DFT results

Calculations on Nb₃In (Pm3̄n) ((110)-plane biaxial strain: +0.5%) with r2SCAN+SOC yield a volume per atom of 19 Å^3/atom. Measurements on unstrained Nb3In (Pm-3n) find a volume of 18.64 Å³/atom (diffraction).
Calculations on Lu₄Au₃Li (P4/mmm) with PET-OMat-S (machine-learned potential) yield a ΔEf of -0.7 eV per atom.
Calculations on Sn₆STe₅ (P3̄m1) (in the Pb₆STe₅ lattice) with HISS+SOC yield a calculated smallest direct gap of 0.306 eV.
With TM, we obtain for Ti₂S₂SeTe (P3m1) (remark: doubtful: it includes the strain energy of another functional's geometry) a ΔEf of -1.2 eV per atom.
Calculations on Ca3Zn5S5Se3 (P3m1) with PET-OMat-S+D3(BJ) (machine-learned potential) yield a lowest zone-centre optic mode frequency (negative when imaginary) of -30.24 1/cm.
With r2SCAN meta-GGA, we obtain for NaIn2Cl3 (C2/m) a D_calc of 3.475 g/cc, an average nearest-neighbour interatomic distance of 2.893 Å and an average distance d_avg from Cl to the 6 nearest atoms of 3.086 Å.
Calculations on MgIr₂In (Fm3̄m) with DFT (PBEsol) yield a volume per atom of 16 Å^3/atom.
Calculations on InAl3N2As2 (P3m1) with DFT (PBEsol) (remark: doubtful) yield a phonon-limited basal-plane resistivity at room temperature of 50.78 uOhm cm, a phonon-limited electrical resistivity ρc at room temperature of 70.80 uOhm cm, an electron-phonon coupling strength λ of 0.163 and an average distance an electron travels between collisions at room temperature of 21.87 nm.
With SevenNet-l3i5 (machine-learned potential), we obtain for Rb5NaH6 (P-62m) a volume per atom of 25 Å^3/atom.
With GFN1-xTB (tight binding), we obtain for Al₆P₂As₃Sb (P4̄m2) a lowest zone-centre optic mode frequency (negative when imaginary) of -35.92 1/cm.
With DFT (PBEsol), we obtain for Pb₄Be₂S₃Se₃ (C2/m) (remark: without LO-TO splitting) a highest phonon wavenumber at q = 0 (without LO–TO splitting) of 608 1/cm.
Calculations on CsRb₃Pt₂H₄ (Amm2) with PET-MAD-S 1.6 (machine-learned potential) yield a volume per atom of 24 Å^3/atom.